First-principles data

Calculations on RbW2O6 (space group Fm-3m) with PET-OMAD-S (machine-learned potential) yield a polycrystalline P-wave velocity of 7.174 km/s, a speed of sound (shear waves, polycrystal) of 4.152 km/s and a θD from the mean sound velocity of 583.1 K. With PBE+D3(BJ), we obtain for zinc-blende aluminium phosphide (space group F-43m) a polycrystalline P-wave velocity of 8.011 km/s, a speed of sound (shear waves, polycrystal) of 4.535 km/s and a θD from the mean sound velocity of 550.6 K. In the lab, AlP (F-43m) shows a Debye temperature of 687 K (300 K). Calculations on Hf4Zn3SnO12 (space group Im-3) with MACE-MPA-0 (machine-learned potential) yield a polycrystalline P-wave velocity of 5.968 km/s, a speed of sound (shear waves, polycrystal) of 3.101 km/s and a θD from the mean sound velocity of 449.2 K. With GFN1-xTB (tight binding), we obtain for Al2Ga2SbPAs2 (space group Ama2) a polycrystalline P-wave velocity of 4.739 km/s, a speed of sound (shear waves, polycrystal) of 2.423 km/s and a θD from the mean sound velocity of 282.3 K. Calculations on RuO2 (space group Pa-3) with PET-OMat-S (machine-learned potential) yield a polycrystalline P-wave velocity of 7.740 km/s, a speed of sound (shear waves, polycrystal) of 4.314 km/s and a θD from the mean sound velocity of 671.2 K. Experiment gives RuO2 (P42/mnm) a Debye temperature of 587 K (single crystal, calorimetric, T^3 term of specific heat). Calculations on KGeI3 (space group Pm-3m) with PET-OMat-S (machine-learned potential) yield a polycrystalline P-wave velocity of 3.024 km/s, a speed of sound (shear waves, polycrystal) of 1.652 km/s and a θD from the mean sound velocity of 157.5 K. Calculations on cubic pyrochlore cadmium niobate with MACE-MPA-0 (machine-learned potential) yield a polycrystalline P-wave velocity of 6.524 km/s, a speed of sound (shear waves, polycrystal) of 3.528 km/s and a θD from the mean sound velocity of 493.0 K. Calculations on L12 Pt3Sn (space group Pm-3m) with MACE-MPA-0 (machine-learned potential) yield a polycrystalline P-wave velocity of 3.942 km/s, a speed of sound (shear waves, polycrystal) of 1.690 km/s and a θD from the mean sound velocity of 222.4 K. With MACE-MPA-0 (machine-learned potential), we obtain for cesium hexaiodostannate(IV) (Cs2SnI6) (space group Fm-3m) a polycrystalline P-wave velocity of 1.755 km/s, a speed of sound (shear waves, polycrystal) of 0.870 km/s and a θD from the mean sound velocity of 79.91 K. With PET-OMAD-S (machine-learned potential), we obtain for L12 Ir3Nb (pressurized to 7.5 GPa) a polycrystalline P-wave velocity of 5.616 km/s, a speed of sound (shear waves, polycrystal) of 3.271 km/s and a θD from the mean sound velocity of 445.2 K. Calculations on Al4PSb2As (space group Pm) with PBEsol yield a polycrystalline P-wave velocity of 5.414 km/s, a speed of sound (shear waves, polycrystal) of 3.029 km/s and a θD from the mean sound velocity of 342.4 K. Calculations on Ba3CaH8 (space group Pm-3m) with PET-MAD-S 1.6+D3(BJ) (machine-learned potential) yield a polycrystalline P-wave velocity of 4.372 km/s, a speed of sound (shear waves, polycrystal) of 2.788 km/s and a θD from the mean sound velocity of 345.9 K. Calculations on zinc-blende gallium bismide with PET-MAD-S 1.6 (machine-learned potential) yield a polycrystalline P-wave velocity of 3.224 km/s, a speed of sound (shear waves, polycrystal) of 1.824 km/s and a θD from the mean sound velocity of 190.0 K. With SevenNet-0 (machine-learned potential), we obtain for BST 50/50 (BaSrTi2O6) (space group Fm-3m) a polycrystalline P-wave velocity of 7.366 km/s, a speed of sound (shear waves, polycrystal) of 4.273 km/s and a θD from the mean sound velocity of 604.9 K. With PBE, we obtain for rock-salt tin(II) sulfide (lattice parameters set to PbS values) a polycrystalline P-wave velocity of 4.042 km/s, a speed of sound (shear waves, polycrystal) of 2.461 km/s and a θD from the mean sound velocity of 268.4 K. In experiments on unstrained SnS (Pnma), the longitudinal speed of sound is 3715 m/s (ultrasonic pulse echo) and the transverse speed of sound is 1.701 km/s (ultrasonic pulse echo). In experiments on unstrained SnS (phase not stated), the Debye temperature is 270 K (80 K). Calculations on Fe3ScC (space group Pm-3m) (on the lattice of Fe3AlC) with MACE-MPA-0 (machine-learned potential) yield a polycrystalline P-wave velocity of 6.816 km/s, a speed of sound (shear waves, polycrystal) of 3.246 km/s and a θD from the mean sound velocity of 496.3 K. Calculations on Pd3Co (space group Pm-3m) with SevenNet-l3i5 (machine-learned potential) yield a polycrystalline P-wave velocity of 5.090 km/s, a speed of sound (shear waves, polycrystal) of 2.512 km/s and a θD from the mean sound velocity of 344.1 K. With PBEsol, we obtain for B5P2As2Sb (space group Imm2) a polycrystalline P-wave velocity of 8.082 km/s, a speed of sound (shear waves, polycrystal) of 5.147 km/s and a θD from the mean sound velocity of 706.6 K. Calculations on rock-salt lead(II) telluride (space group Fm-3m) with PET-MAD-S 1.6 (machine-learned potential) yield a polycrystalline P-wave velocity of 2.870 km/s, a speed of sound (shear waves, polycrystal) of 1.589 km/s and a θD from the mean sound velocity of 160.9 K. When PbTe (Fm-3m) is measured, the longitudinal speed of sound is 2807 m/s, the transverse speed of sound is 1559 m/s and the Debye temperature is 127 K (NaCl type, 298 K, diffraction, X-ray Debye-Waller factors). Calculations on GeSi11 (space group Pmm2) with PBEsol yield a polycrystalline P-wave velocity of 8.150 km/s, a speed of sound (shear waves, polycrystal) of 4.825 km/s and a θD from the mean sound velocity of 582.9 K. With PET-MAD-S 1.6 (machine-learned potential), we obtain for lithium fluoride (LiF) (space group Fm-3m) a polycrystalline P-wave velocity of 7.226 km/s, a speed of sound (shear waves, polycrystal) of 4.411 km/s and a θD from the mean sound velocity of 724.2 K. Experiment gives it a longitudinal speed of sound of 7.149 km/s (NaCl structure, polycrystal, derived from elastic constants and density, VRH average), a transverse speed of sound of 4.29 km/s (298 K) and a Debye temperature of 735 K (cubic). With LDA, we obtain for 2H-Si0.5Ge0.5 a polycrystalline P-wave velocity of 6.335 km/s, a speed of sound (shear waves, polycrystal) of 3.744 km/s and a θD from the mean sound velocity of 448.2 K. With MACE-MPA-0 (machine-learned potential), we obtain for RuAl (space group Pm-3m) (lattice parameters set to HfRu values) a polycrystalline P-wave velocity of 5.002 km/s, a speed of sound (shear waves, polycrystal) of 3.175 km/s and a θD from the mean sound velocity of 403.7 K. Calculations on RuTiCa2O6 (space group Fm-3m) with SevenNet-0 (machine-learned potential) yield a polycrystalline P-wave velocity of 7.596 km/s, a speed of sound (shear waves, polycrystal) of 3.869 km/s and a θD from the mean sound velocity of 564.7 K. Calculations on L12 NiFe3 with EAM (force field) yield a polycrystalline P-wave velocity of 4.688 km/s, a speed of sound (shear waves, polycrystal) of 2.174 km/s and a θD from the mean sound velocity of 322.1 K. Calculations on NbPbO3 (space group Pm-3m) with PET-OMAD-S (machine-learned potential) yield a polycrystalline P-wave velocity of 5.381 km/s, a speed of sound (shear waves, polycrystal) of 2.558 km/s and a θD from the mean sound velocity of 362.1 K. Calculations on SnGe2N4 (space group Imma) with PBEsol yield a polycrystalline P-wave velocity of 7.534 km/s, a speed of sound (shear waves, polycrystal) of 4.485 km/s and a θD from the mean sound velocity of 663.8 K. With CHGNet 0.3.0 (machine-learned potential), we obtain for cobalt monogermanide (CoGe) (space group Pm-3m) a polycrystalline P-wave velocity of 5.500 km/s, a speed of sound (shear waves, polycrystal) of 1.671 km/s and a θD from the mean sound velocity of 246.2 K. When CoGe (P213) is measured, the Debye temperature is 403 K (calorimetric, T^3 term of the low-temperature heat capacity). Calculations on Sn2LaLiO6 (space group Fm-3m) with MACE-MPA-0+D3(BJ) (machine-learned potential) yield a polycrystalline P-wave velocity of 6.733 km/s, a speed of sound (shear waves, polycrystal) of 3.742 km/s and a θD from the mean sound velocity of 525.9 K. With PET-OMAD-S (machine-learned potential), we obtain for InAgK2Cl6 (space group Fm-3m) a polycrystalline P-wave velocity of 3.759 km/s, a speed of sound (shear waves, polycrystal) of 1.743 km/s and a θD from the mean sound velocity of 194.7 K. Calculations on fcc cobalt metal with MACE-MPA-0 (machine-learned potential) yield a polycrystalline P-wave velocity of 6.215 km/s, a speed of sound (shear waves, polycrystal) of 3.428 km/s and a θD from the mean sound velocity of 512.9 K. In the lab, Co (Fm-3m) shows a Debye temperature of 410 K (cubic). In the lab, Co (P63/mmc) shows a transverse speed of sound of 3.049 km/s (298 K). In the lab, Co (hcp, P63/mmc) shows a longitudinal speed of sound of 5798 m/s (polycrystal). With RPBE, we obtain for lead(II) selenide (PbSe) (space group Fm-3m) (lattice parameters set to PbS values) a polycrystalline P-wave velocity of 3.537 km/s, a speed of sound (shear waves, polycrystal) of 1.916 km/s and a θD from the mean sound velocity of 209.7 K. Measurements on unstrained PbSe (Fm-3m) find a longitudinal speed of sound of 3200 m/s (300 K, ultrasonic pulse-echo) and a transverse speed of sound of 1750 m/s (300 K, ultrasonic pulse-echo). Measurements on unstrained PbSe (rock salt, Fm-3m) find a Debye temperature of 153 K (ceramic, calorimetric, low-temperature heat capacity).